Compound, Symmetry, System, experimental value, Method, Remark, Result
LaFe2Si, -, "(11-20) film, about 8 Å thick (on the ordered crystal's own axes), with Os for the outermost Fe", -, MS1, -, work function 3.6 eV
Ta7Nb9, Pm-3m, "v(Ta)^{×} center (site 2 of 3), 32-atom supercell", -, GGA-PBEsol, -, density of states within about 0.4 eV of the Fermi energy 1.208 states/eV per atom
(10-10)-oriented ScPdGa surface, P-62m, film thickness 12.6 Å, -, r²SCAN, -, average nearest-neighbour interatomic distance 2.656 Å; extent of the slab's atomic coordinates along the surface normal 10.91 Å; min. internuclear distance 2.584 Å
(11-20)-oriented Y2C electride surface, -, film thickness 8.9 Å, "bulk Y2C (R-3m): band gap 0 eV (metallic, no gap)", HSE, -, computed band gap 0.0 eV
LaLuSc2O6, Imm2, "N substituting for O (site 3 of 3), 1 in 18", -, HSE, -, computed largest gap near E_F 2.489 eV; computed energy gap between occupied and unoccupied states 2.070 eV; total magnetic moment per cell 1 μ_B; maximum local spin moment 0.730 μ_B
SnGe3Si, Cm, "Al substituting for Ge (site 4 of 6), 1 in 18", -, r2SCAN+rVV10, doubtful, ΔE_sub 0.1 eV
VAlF5, Immm, "(001) surface, 7.6 Å film", -, r2SCAN+D3(BJ)-ATM, -, maximum local spin moment 2.365 μ_B
CdHg3ZnS5, Cm, "Ag(Hg) center (site 3 of 3), 1 of 9 replaced", -, r²SCAN, -, ΔE_sub 0.8 eV
(1 1 0)-oriented WRu2Al surface, P4/mmm, film thickness 8.4 Å, -, r2SCAN+rVV10, -, density of states within about 0.2 eV of the Fermi energy 0.767 states/eV per atom
AlNb2C, Cm, -, -, r²SCAN, -, volume per atom 15 Å3/atom
ScHfCu, I4mm, -, -, GGA-PBEsol, -, volume per atom 18 Å3/atom
Cs2MnSnTe4, Fddd, -, -, r²SCAN, -, maximum local spin moment 4.204 μ_B
CuAl2-type FeSn2, -, -, "ordered moment 1.7 μB (for Fe, 5 K, magnetic structure in MAGNDATA)", r²SCAN, not the ground state, density of states within about 0.4 eV of the Fermi energy 0.494 states/eV per atom; spin polarization near E_F -21.53 %; maximum local spin moment 2.463 μ_B
PtPd2Te3Se3, -, sheet, -, HSE12, doubtful, ionization energy 5.1 eV
(11-20)-oriented CsYCdBr6 surface, P312, film thickness 10.7 Å, -, optB88-vdW, doubtful: it includes the strain energy of another functional's geometry, E_surf 0.3 J/m2
Cd4Hg2Se3Te3, P3m1, "neutral Te interstitial, 36-atom cell, from the pure elements", -, HSE, doubtful: it includes the strain energy of another functional's geometry, formation energy E_f 1.9 eV